DFT results

| Crystal | Symmetry | Method | Computed band gap [eV] | measured |
|---|---|---|---|---|
| bismuth ruthenium oxide (BiRuO₄) | P1, No. 1 | HSE06 | 1.66 | - |
| BiC₃Pd₅ | P-3, No. 147 | r²SCAN | 0.00 | - |
| S₄SnTe | P-3m1, No. 164 | HSE06 | 1.06 | - |
| B₃₄O₉S₂₈ | R3, No. 146 | HSE06 | 3.52 | - |
| H₂InO₄Tl | R-3m, No. 166 | HSE06 | 2.43 | - |
| distrontium cuprate | Immm, No. 71 | HSE06 | 3.13 | band gap 1.5 eV (single-chain cuprate) |
| TlCa3N3 | P4/mmm | HSE06 | 0.00 | - |
| rhenium palladium phosphide (RePdP₂) | Pnnm, No. 58 | r2SCAN+rVV10 | 0.00 | - |
| vanadium molybdenum selenide (V₂MoSe₆) | P-31m, No. 162 | r2SCAN+rVV10 | 0.00 | - |
| cesium dichloroiodide | R-3m, No. 166 | HSE06 | 3.34 | - |
| AgCsFNO₃ | P-6m2, No. 187 | HSE06 | 3.68 | - |
| chromium tantalum nitride (CrTaN₂) | R3m, No. 160 | r²SCAN | 0.00 | - |
| molybdenum oxide (Mo₈O₂₁) | C2, No. 5 | r2SCAN+U | 0.82 | - |
| AuBr₄F₂₄NaNb₄ | P-1, No. 2 | rev-vdW-DF2 | 0.85 | - |
| GeIn₂N₄Zn | Pna2₁, No. 33 | r²SCAN | 0.86 | - |
| tantalum platinum antimonide (Ta₃Pt₅Sb₅) | C2, No. 5 | HSE06 | 1.14 | - |
| Zr11P4S24 | C2/m | r2SCAN+rVV10 | 0.00 | - |
| calcium ruthenium oxide (Ca₇Ru₂O₁₂) | R32, No. 155 | HSE06 | 2.86 | - |
| wurtzite CdTe | P63mc | HSE06 with spin-orbit coupling | 1.30 | CdTe (P63mc): band gap 1.47 eV (film, UV-Vis absorption) |
| sodium aluminate | I-42d, No. 122 | HSE06 | 5.96 | - |
| Tc-Mn-Sn compound Tc₃Mn₃Sn₂ | Amm2, No. 38 | r²SCAN | 0.00 | - |
| FeGaIrO₆Sc | P31m, No. 157 | HSE06 | 1.79 | - |
| AlC₃N₃S₃ | P-31m, No. 162 | HSE06 | 1.96 | - |
| TiRu2 | P-3m1 | r²SCAN | 0.00 | - |